Computed values

PET-OMat-S (machine-learned potential) run on DyFe3B2 [P6/mmm] finished: shear modulus (Hill average) = 78.67 GPa, Young's modulus (Hill average) = 205.9 GPa, elastic constant C11 = 282.0 GPa, elastic constant C12 = 139.3 GPa, elastic constant C13 = 146.0 GPa, elastic constant C33 = 204.8 GPa
MACE-MPA-0 (machine-learned potential) run on fluorite-type NpH2, +2.4% isotropic strain within the (001) plane (remark: not the ground state) finished: energy relative to the unstrained cell = 2.098 meV/atom, mean in-plane stress, positive in tension = 1.281 GPa
vdW-DF2 run on ScNb4Fe5 [No. 123] finished: density of states within about 0.2 eV of the Fermi level = 0.853 states/eV per atom, spin polarisation near the Fermi level = 59.34 %, largest spin moment on one atom = 1.095 μB
r2SCAN meta-GGA run on ordered In0.75Al0.25As0.75P0.25 [No. 156] finished: volume = 26.3 Å³/atom
DFT (PBEsol) run on Ga7P6Sb [No. 8] finished: volume = 21.1 Å³/atom
DFT (PBEsol) run on ordered HgS0.4Se0.4Te0.2 [No. 12] finished: formation energy = -0.09 eV/atom
r2SCAN meta-GGA run on GeSi6C7 [No. 44] finished: hole mass (harmonic mean over directions) = 0.498 m_e
DFT (PBEsol) run on CsY5S8 [No. 12], -2.4% isotropic strain within the (001) plane finished: energy relative to the unstrained cell = 9.976 meV/atom, mean in-plane stress, positive in tension = -2.525 GPa
DFT (PBEsol) run on monoclinic InTaO4, -3% uniaxial strain parallel to [100] finished: longest distance from In to its first shell of neighbours = 2.216 Å, mean transverse strain = 1.187 %
r2SCAN meta-GGA run on ordered Ba0.5Sr0.5MgAg [No. 42] finished: lattice constant a = 6.576 Å, lattice constant b = 6.582 Å, lattice constant c = 16.67 Å, density = 4.505 g/cm³, mean distance to the nearest neighbour = 3.084 Å
DFT-LDA run on UAu2 [No. 65], +3% isotropic strain within the (001) plane (remark: doubtful: the result may have an error that comes from the set-up or the analysis) finished: largest spin moment on one atom = 2.117 μB; vs measured: unstrained UAu2 (P6/mmm): ordered moment 1 μB (for U, 2 K, magnetometry and neutron diffraction)
DFT-LDA run on alpha-Na2UO4 finished: computed band gap = 1.90 eV